Calculated properties

formula	space group	case	lab value	theory	remark	result
Hg2Zn4S3Se3	#156	+2% axial strain along [0001] at fixed cross-section	-	DFT-HSE06	-	calculated smallest direct gap 1.402 eV; energy relative to the unstrained cell 3.363 meV/atom; uniaxial stress, positive in tension 2.268 GPa
ordered In0.6Al0.4P0.8Sb0.2	#160	-	-	mBEEF	doubtful: the gap is so narrow that the bands may be crossed or inverted	calculated smallest direct gap 0.041 eV
Ag3SnF7	#8	4 GPa	-	DFT (LDA)	-	calculated smallest direct gap 0.409 eV
ordered GaP0.4As0.4Sb0.2	#160	1.5 GPa	-	DFT-HSE06	-	calculated smallest direct gap 0.594 eV
MgHgS2	R-3m	at 6 GPa	-	QSGW	-	calculated smallest direct gap 3.510 eV
Zn2GeO4	#122	constrained to the Zn2SiO4 lattice	unstrained Zn2GeO4 (R-3): band gap 4.4 eV (powder, diffuse reflectance)	mBJ	-	calculated smallest direct gap 4.123 eV
InGa2Te2Se	Cm	+3% biaxial strain in the (001) plane, other dimensions held	-	HISS+SOC	-	calculated smallest direct gap 1.830 eV
InGaAlN3	#8	under biaxial strain of +1.6% in the (010) plane	-	DFT-HSE06	-	calculated smallest direct gap 2.178 eV
SrInGaSnO6	#146	-	-	DFT-PBEsol	-	calculated smallest direct gap 1.861 eV
ordered BeMgSe1.5Te0.5	#160	+2% [1-100] uniaxial strain	-	DD-RSH-CAM	-	calculated smallest direct gap 2.583 eV
SiO2	#182	strained +3.38% in shear between [11-20] and [1-100]	unstrained SiO2 (P42/mnm): optical gap 8.75 eV (single crystal, 290 K, optical absorption threshold)	QSGW	-	calculated smallest direct gap 10.32 eV
ordered Cs0.5Rb0.5PbBr3	#31	-	-	DFT-r2SCAN	-	calculated smallest direct gap 3.360 eV